| compound | space group | system | method | remark | total (electronic + ionic) dielectric constant | measured |
|---|---|---|---|---|---|---|
| Li2CN2 | #139 | -1% biaxial strain in the (001) plane | GGA-PBEsol | - | 5.2 | - |
| Sc2S2Te | #71 | - | GGA-PBEsol | doubtful | 22.2 | - |
| InAlS3 | R3c | -1% biaxial strain in the (0001) plane | GGA-PBEsol | - | 17.6 | - |
| RbNaGeF6 | #149 | - | GGA-PBEsol | - | 5.1 | - |
| Na2In2S3Te | #5 | - | GGA-PBEsol | - | 8.9 | - |
| rutile GeO2 | #136 | +1% uniaxial strain along [100], other dimensions held | GGA-PBEsol | - | 14.4 | unstrained GeO2 (P42/mnm): static permittivity 14.5 (single crystal, in the basal plane, infrared reflectance) |
| HfTiSi2O8 | #119 | on the lattice of HfSnSi2O8 | GGA-PBEsol | - | 21.4 | - |
| Sc2Ge2O7 | #96 | - | GGA-PBEsol | - | 14.5 | - |